{"formula": "Mg2Zn5O7", "sg": "R3m", "xc": "GGA-PBE", "lattice constant a [angstrom]": 3.272, "c [angstrom]": 55.87, "theoretical density [g/cm³]": 4.690, "⟨d_NN⟩ [angstrom]": 1.997}
{"formula": "AlGaO3", "sg": "R3c", "xc": "GGA-PBEsol", "lattice constant a [angstrom]": 4.893, "c [angstrom]": 13.21, "theoretical density [g/cm³]": 5.264, "⟨d_NN⟩ [angstrom]": 1.886, "minimum first-shell distance around O [angstrom]": 1.878, "largest O–ligand distance in the first coordination shell [angstrom]": 2.093}
{"formula": "FeCoF4", "sg": "Cmmm", "case": "-0.8% uniaxial strain along [010]", "xc": "GGA-PBE", "lattice constant a [angstrom]": 6.685, "lattice parameter b [angstrom]": 6.735, "c [angstrom]": 3.260, "theoretical density [g/cm³]": 4.317, "⟨d_NN⟩ [angstrom]": 2.019, "minimum first-shell distance around Fe [angstrom]": 2.009}
{"formula": "BiInO2Se", "sg": "P2/m", "case": "at 10 GPa", "xc": "GGA-PBEsol", "lattice constant a [angstrom]": 4.858, "lattice parameter b [angstrom]": 3.242, "c [angstrom]": 5.663, "theoretical density [g/cm³]": 8.414, "⟨d_NN⟩ [angstrom]": 2.274, "avg. NN distance at the Bi site (2 neighbors) [angstrom]": 2.218}
{"formula": "BaCdAs2O7", "sg": "P-1", "case": "-1.5% biaxial strain in the (001) plane", "xc": "GGA-PBEsol", "lattice constant a [angstrom]": 5.733, "lattice parameter b [angstrom]": 7.215, "c [angstrom]": 7.834, "theoretical density [g/cm³]": 5.376, "⟨d_NN⟩ [angstrom]": 1.835, "minimum first-shell distance around As [angstrom]": 1.686, "expt.": "BaCdAs2O7 (P-1): a = 5.811, b = 7.295, c = 7.72 Å (single crystal, single-crystal X-ray diffraction, on the paper's own axes)"}
{"formula": "VNbS4", "sg": "Cmmm", "case": "+3% biaxial strain in the (001) plane", "xc": "GGA-PBE", "lattice constant a [angstrom]": 8.554, "lattice parameter b [angstrom]": 8.632, "c [angstrom]": 3.260, "theoretical density [g/cm³]": 3.755, "⟨d_NN⟩ [angstrom]": 2.387, "minimum first-shell distance around Nb [angstrom]": 2.427}
{"formula": "SmSbTe", "sg": "P4/nmm", "case": "+1% biaxial strain in the (110) plane", "xc": "GGA-PBE", "lattice constant a [angstrom]": 4.404, "c [angstrom]": 9.531, "theoretical density [g/cm³]": 7.181, "⟨d_NN⟩ [angstrom]": 3.153, "minimum first-shell distance around Sm [angstrom]": 3.182, "largest Sm–ligand distance in the first coordination shell [angstrom]": 3.500}
{"formula": "BaCdSe2", "sg": "R-3m", "case": "at 6 GPa", "xc": "GGA-PBE", "lattice constant a [angstrom]": 4.303, "c [angstrom]": 20.02, "theoretical density [g/cm³]": 6.329, "⟨d_NN⟩ [angstrom]": 2.928}